First-principles data

Compound  Symmetry  System  Theory  Remark  Result  measured
ordered W₀.₅Mo₀.₅Se₂  P6̄m2, No. 187  -1.5% uniaxial strain along [0001]  LDA  -  mean atomic volume 19 Å³ per atom  -
CuGaSiO₄  Cc, No. 9  +0.5% biaxial strain in the (001) plane  SevenNet-l3i5 (machine-learned potential)  doubtful: it relaxed to a cell whose proportions differ from the given one's by over 8%  E_strained − E_unstrained 0.233 meV atom⁻¹; mean in-plane stress σ∥ (positive = tensile) 0.651 GPa  -
beta-tellurium trioxide  -  at 5 GPa  PBE  -  a 4.928 Å; cell parameter along the c axis 13.19 Å; D_calc 6.309 g/cm³; average nearest-neighbor distance ⟨dNN⟩ 1.939 Å; minimum first-shell distance around Te 1.939 Å; maximum first-shell bond length around tellurium 1.939 Å  TeO3 (R-3c) at ambient pressure: a = 4.901, c = 13.03 Å (powder X-ray diffraction), density = 5.1 g/cm³
NbMn  Cmmm, No. 65  -  PBEsol  -  electronic DOS in a window of about ±0.2 eV centered on the Fermi energy 1.120 states/eV per atom; mean Fermi velocity ⟨vF⟩ 3.870 10⁵ m/s; spin polarization near EF 33.45 %; largest single-site spin moment (m_max) 0.660 μ_B  -